First-principles data

Task: estimate the PBEsol result for SnSi5C6 (P3m1) (+0.75% biaxial strain in the (10-10) plane).
Answer: volume 11.4 Å³ per atom

Task: estimate the HSE06@PBE result for a two-dimensional structure of CaZnCl4.
Answer: computed smallest direct gap 5.698 eV

Task: estimate the PET-OMat-S (machine-learned potential) result for Sc3SnGe (Pm-3m).
Answer: bulk modulus 63 GPa

Q: What does RPBE give for BaIr2B2 (I4/mmm)?
A: The density of states within about 0.2 eV of the Fermi level is 0.246 states/eV per atom.

Task: estimate the HSE06 result for Zr6TiTe2 (P-62m).
Answer: computed band gap 0.00 eV

Q: What does AM05 give for In5Ga3P8 (C2)?
A: The volume is 22.9 Å³ per atom.

Q: What does PBE+D3 give for a two-dimensional structure of germanium carbide (+1.6% uniaxial strain along a shortest lattice vector)?
A: The energy relative to the unstrained cell is 5.121 meV/atom and the uniaxial stress, positive in tension is 2.240 N/m.

Q: What does LDA give for Cd4P2Se (P-6m2)?
A: The formation energy is -0.03 eV per atom.

Q: What does rev-vdW-DF2 give for PbZnSe2 (P3m1)?
A: The density is 6.052 g/cm³, the mean distance to the nearest neighbour is 2.575 Å, the lattice constant a is 4.072 Å, the lattice constant c is 8.225 Å and the mean distance from the Se site to its first shell of neighbours is 2.630 Å.

Q: What does GFN1-xTB (tight binding) give for Si2CGe (R3m) (+1.5% biaxial strain in the (0001) plane)?
A: The density of states within about 0.2 eV of the Fermi level is 0.113 states/eV per atom, the energy relative to the unstrained cell is 4.396 meV/atom and the mean in-plane stress, positive in tension is 2.630 GPa.

Task: estimate the PET-OMat-S+D3(BJ) (machine-learned potential) result for CdI2-type tin diselenide (at 8 GPa).
Answer: lowest optical phonon at the zone centre (negative if imaginary) 159.9 cm⁻¹

Q: What does PBE give for IGZO (R3m)?
A: The volume is 12.2 Å³ per atom.

Q: What does r²SCAN+D3(BJ)-ATM give for α-silicon nitride (P31c)?
A: The lowest optical phonon at the zone centre (negative if imaginary) is 202.6 cm⁻¹ and the mean electronic relative permittivity is 4.010.
When Si3N4 (amorphous) is measured, the electronic permittivity is 3.8.

Q: What does PBEsol+D3(BJ)+U give for ordered Hg0.5Zn0.5S (P63mc) (+2.4% uniaxial strain along [11-20])?
A: The computed smallest direct gap is 0.343 eV.

Task: estimate the HSE03 result for SrMn2As2 (P-3m1) (spins alternating (11-20) planes).
Answer: largest spin moment on one atom 4.206 μB
Experiment gives SrMn2As2 (trigonal CaAl2Si2-type, P-3m1) an ordered moment of 3.6 μB (for Mn, neutron diffraction).

Task: estimate the optB88-vdW result for Al2B4N5As (Amm2) (remark: doubtful).
Answer: density of states within about 0.4 eV of the Fermi level 0.154 states/eV per atom